{"formula": "MnAl2O5", "sg": "Cmcm", "xc": "r2SCAN", "magnetic moment [μB/atom]": 0.00}
{"formula": "KMoO7Re", "sg": "Cmc2_1, no. 36", "xc": "r2SCAN+U+rVV10", "magnetic moment [μB/atom]": 0.00}
{"formula": "MgZn3Se4", "sg": "P-43m", "xc": "r2SCAN", "magnetic moment [μB/atom]": 0.00}
{"formula": "GeLiMgSe4Tl", "sg": "I-4, no. 82", "xc": "r2SCAN", "magnetic moment [μB/atom]": 0.00}
{"formula": "As3CsMg4", "sg": "P4/mmm, no. 123", "xc": "r2SCAN", "magnetic moment [μB/atom]": 0.00}
{"formula": "Ba3Nb2NiO9", "sg": "P-3m1, no. 164", "xc": "r2SCAN", "magnetic moment [μB/atom]": 0.00, "observed": "saturation moment per atom 0.1467 μB (polycrystal, in a saturating field, 1.4 K, high-field DC magnetization)"}
{"formula": "Pd2PtTa", "sg": "I4/mmm, no. 139", "xc": "LDA", "magnetic moment [μB/atom]": 0.00}
{"formula": "LiN3Ta2", "sg": "P6_3/mcm, no. 193", "xc": "r2SCAN", "magnetic moment [μB/atom]": 0.00}
{"formula": "AgCl", "sg": "F-43m", "xc": "r2SCAN+rVV10", "magnetic moment [μB/atom]": 0.00}
{"formula": "Li2Se2SiTe", "sg": "Cmc2_1, no. 36", "xc": "HSE06+D3", "magnetic moment [μB/atom]": 0.00}
{"formula": "CrMn", "sg": "Pm-3m, no. 221", "xc": "r2SCAN", "magnetic moment [μB/atom]": 0.36}
{"formula": "Cu3LiO6Si2", "sg": "C2/m, no. 12", "xc": "HSE06", "magnetic moment [μB/atom]": 0.00}
{"formula": "Os4Sc2TaZr", "sg": "P4/mmm, no. 123", "xc": "r2SCAN", "magnetic moment [μB/atom]": 0.00}
{"formula": "Ni4Ga3Ge4", "sg": "R-3m", "xc": "LDA", "magnetic moment [μB/atom]": 0.00}
{"formula": "PdSb18Te9", "sg": "P2/m, no. 10", "xc": "r2SCAN+rVV10", "magnetic moment [μB/atom]": 0.00}
{"formula": "Cl4CsPd4Se2", "sg": "I-4m2, no. 119", "xc": "r2SCAN", "magnetic moment [μB/atom]": 0.00}